First-principles data

When monoclinic ZrSi2O6 [C2/m] is calculated with PBEsol, the formation energy is -2.98 eV atom⁻¹.

When rhombohedral Ni3Mn [R-3m] is calculated with PBEsol, the atomic volume is 10.8 A^3/atom. In the lab, Ni3Mn (Pm-3m) shows a volume of 11.60 Å³/atom (diffraction).

We ran WC on orthorhombic Al3GaP3Sb [Amm2] and found that its calculated Eg (direct) is 0.472 eV.

When tetragonal Cr2Sr3O6 [I4/mmm] is calculated with HSE06, the maximum spin magnetic moment on a single atom is 2.471 μB.

When tetragonal Mg3BN3 [P4/mmm] (ε_biax = -3% in the (001) plane) is calculated with r2SCAN, the atomic volume is 10.1 A^3/atom. When unstrained Mg3BN3 (P63/mmc) is measured, the volume is 12.46 Å³/atom (diffraction).

When PdNiSi2 [Pmn21] is calculated with PBEsol, the lowest q = 0 optical phonon frequency ν_opt (minus sign if imaginary) is 109.5 1/cm, the electron-phonon coupling constant λ is 0.292 and the 300 K electron mean free path is 10.62 nm.

When cubic Al2NiRh [Fm-3m] is calculated with PET-OMAD-S (machine-learned potential) (remark: without LO-TO splitting), the highest phonon wavenumber at q = 0 (without LO–TO splitting) is 330 1/cm.

We ran HSE06 on BaCaAs2 [P-6m2] (-2% uniaxial strain along [1-100]) and found that its lowest q = 0 optical phonon frequency ν_opt (minus sign if imaginary) is 100.0 1/cm.

We ran SG4 on orthorhombic CuRb3I2 [Immm] (ε_biax = +1.5% in the (001) plane) (remark: without LO-TO splitting) and found that its highest phonon wavenumber at q = 0 (without LO–TO splitting) is 73 1/cm.

We ran HSE06 on monoclinic TlNa2KBrCl3 [Pm] (ε_biax = -1.5% in the (001) plane) and found that its length of lattice vector a is 7.324 Å, its unit-cell edge length b is 4.233 Å, its c lattice constant is 7.693 Å, its calculated density is 3.490 g/cm3, its mean NN distance is 2.946 Å and its shortest Br nearest-neighbour distance is 2.977 Å.

When hexagonal Mn2N [P63/mmc] (ε_biax = +1.2% in the (0001) plane) is calculated with OFR2, the calculated band gap is 0.00 eV.

When tetragonal FeNdSi3 [I4mm] is calculated with PBEsol, the density of electronic states g(E) within roughly 0.2 eV on either side of the Fermi level is 1.435 states/eV per atom, the degree of spin polarisation around EF is 69.81 % and the maximum spin magnetic moment on a single atom is 3.049 μB.

When rutile IrO2 is calculated with r2SCAN, the lowest q = 0 optical phonon frequency ν_opt (minus sign if imaginary) is 179.2 1/cm.

We ran HSE06 on fluorite-type LaH2 [Fm-3m] and found that its atomic volume is 15.0 A^3/atom. Measurements on it find a volume of 15.00 Å³/atom (diffraction).

When monoclinic NiPt2Fe [C2/m] is calculated with MS0, the total magnetic moment per atom is 1.25 μ_B/atom.

We ran PET-MAD-S 1.6 (machine-learned potential) on InGaBi2 [P3m1] and found that its polycrystalline shear modulus in the Voigt-Reuss-Hill approximation is 21.28 GPa, its isotropic Young's modulus in the Voigt–Reuss–Hill (VRH) scheme is 53.75 GPa, its c11 is 70.46 GPa, its c12 is 23.19 GPa, its c13 is 19.62 GPa and its c33 is 74.60 GPa.